Simulation summary

## HfVS2Se2, sheet
HSE12 results
maximum atom-resolved spin moment: 1.625 μB

## Co4Pt4Ni(110) surface (I4/mmm, tetragonal), 11.2 Å film
hybrid DFT (HSE06) results
remark: doubtful: the cells may be in different spin or electronic states, so their differences needn't come from the stated change
maximum atom-resolved spin moment: 2.485 μB

## CsRbLiDyBr6 (Pmmm, orthorhombic)
DFT-PBEsol results
maximum atom-resolved spin moment: 4.800 μB

## quadruple perovskite LaCr4Cu3O12
hybrid DFT (HSE06) results
remark: doubtful
maximum atom-resolved spin moment: 2.318 μB
measured: ordered moment = 1.6 μB (for Cr, 5 K, neutron powder diffraction)

## LiNbO3-type magnesium titanate (R3c, rhombohedral), Ru-for-Ti substitution (Ru(Ti)), 1 in 8
MGGAC results
remark: doubtful: differences from other cells or methods may come from unequal k-meshes, smearings or other settings
maximum atom-resolved spin moment: 1.513 μB

## Fe2Nb2O7(110) surface (C2/m, monoclinic), 10.0 Å film
MVS results
maximum atom-resolved spin moment: 3.665 μB

## Ca2LaRuO6 (R-3, rhombohedral)
DFT-PBEsol results
maximum atom-resolved spin moment: 1.961 μB

## zincite (zinc oxide), Mo-for-Zn substitution (Mo(Zn)), 1 in 18
DFT-PBEsol results
remark: doubtful: the result may have an error that comes from the set-up or the analysis
maximum atom-resolved spin moment: 1.117 μB

## Cs2OsO2F4 (I4/mmm, tetragonal), N-for-O substitution (N(O)), 1 in 8
hybrid DFT (HSE06) results
remark: doubtful: the result may have an error that comes from the set-up or the analysis
maximum atom-resolved spin moment: 0.461 μB

## MgNd2TiO6(010) surface (P2_1/c, monoclinic), 5.6 Å film
DFT-PBEsol results
maximum atom-resolved spin moment: 2.848 μB

## K2RuBr6(110) surface (C2/m, monoclinic), 11.7 Å film
r²SCAN+D3(BJ) results
maximum atom-resolved spin moment: 1.507 μB

## nickel orthosilicate (Fd-3m, cubic)
BEEF-vdW results
maximum atom-resolved spin moment: 1.582 μB
measured: Ni2SiO4 (Pnma): ordered moment = 2.03 μB (for Ni, 2 K, neutron powder diffraction)

## wolframite-type ScTaO4 (P2/c), Br substituting for O (next to 2 Sc and 1 Ta), 1 in 16
r²SCAN+D3(BJ) results
remark: doubtful: differences from other cells or methods may come from unequal k-meshes, smearings or other settings
maximum atom-resolved spin moment: 0.291 μB

## Cd3InGaO6 (R3m, rhombohedral), N-for-O substitution (N(O)) (site 5 of 6), 16.7% N
rev-vdW-DF2 results
remark: doubtful: differences from other cells or methods may come from unequal k-meshes, smearings or other settings
maximum atom-resolved spin moment: 0.576 μB

## LuH2O2Cl (Pnma), P substituting for O (site 1 of 2), 1 in 16
DD-RSH-CAM results
remark: doubtful: the result may have an error that comes from the set-up or the analysis
maximum atom-resolved spin moment: 0.107 μB

## In5GaP6 (P3m1), neutral Ga-on-P antisite (site 1 of 6), 36-atom cell
DFT-PBEsol results
maximum atom-resolved spin moment: 0.011 μB

## sodium bismuthide (P-3c1, trigonal), Si-for-Bi substitution (Si(Bi)), 1 in 6
SCAN+rVV10 results
remark: doubtful: differences from other cells or methods may come from unequal k-meshes, smearings or other settings
maximum atom-resolved spin moment: 0.182 μB

## BaRhBiO6 (P312, trigonal)
vdW-DF2 results
maximum atom-resolved spin moment: 1.005 μB

## Sr2CoReO6 (P2_1/c, monoclinic)
DFT (r2SCAN) results
remark: not the ground state
maximum atom-resolved spin moment: 2.572 μB

## MnTe2S6 (C2/m, monoclinic), two-dimensional structure, 1 layer
DFT (r2SCAN) results
maximum atom-resolved spin moment: 3.030 μB

## Co2Cu5(100) surface (Immm, orthorhombic), 4.9 Å film
DFT-PBEsol results
maximum atom-resolved spin moment: 1.728 μB

## ordered Cs0.5Rb0.5MgBi (P4mm, tetragonal), neutral Bi vacancy defect (Vac(Bi)) (site 1 of 2), 24-atom cell
DD-r²SCANH results
maximum atom-resolved spin moment: 0.021 μB

## copper germanate, two-dimensional structure
DFT-PBEsol results
maximum atom-resolved spin moment: 0.611 μB

## Cs4CdFeF8 (Cmmm, orthorhombic)
PBE0 results
maximum atom-resolved spin moment: 3.729 μB